trigonal AlSiCN in P3m1 by CHGNet 0.3.0+D3(BJ) (machine-learned potential) -> average volume per atom 10 A^3/atom
orthorhombic Ta-W-Mo compound Ta₂WMo₃ in Amm2 by EAM (force field) -> average volume per atom 16 A^3/atom
monoclinic Pd₂SiGeS₆ in Cm by rVV10 -> average volume per atom 22 A^3/atom
marcasite-type ruthenium diantimonide in Pnnm by r²SCAN+rVV10 -> average volume per atom 21 A^3/atom [expt.: volume 21.05 Å³/atom (diffraction)]
tetragonal In₃Al₂As₅ (indium aluminum arsenide) in I4̄m2 by r²SCAN+D3(BJ)-ATM -> average volume per atom 26 A^3/atom
SrCaCd2 in Amm2 by PET-OMat-S (machine-learned potential) -> average volume per atom 33 A^3/atom
orthorhombic osmium tetraphosphide in C222₁ by LDA+U -> average volume per atom 15 A^3/atom
tetragonal Ir-Al-Cu compound IrAlCu₆ in P4/mmm by PBEsol -> average volume per atom 12 A^3/atom
In4GaPAs4 in R3m, +3% biaxial strain in the (0001) plane by PBEsol -> average volume per atom 28 A^3/atom
monoclinic Na₂CaHfTe₄ (sodium calcium hafnium telluride) in P2/m, -1.6% biaxial strain in the (001) plane by HISS+SOC -> average volume per atom 30 A^3/atom
trigonal CaSnF₆ (calcium tin fluoride) in P312, at 8 GPa by r2SCAN -> average volume per atom 13 A^3/atom
famatinite Cu₃SbS₄ in I4̄2m, -2% uniaxial strain along [100] by PBEsol -> average volume per atom 19 A^3/atom [expt.: unstrained Cu3SbS4 (I-42m): volume 19.49 Å³/atom (diffraction)]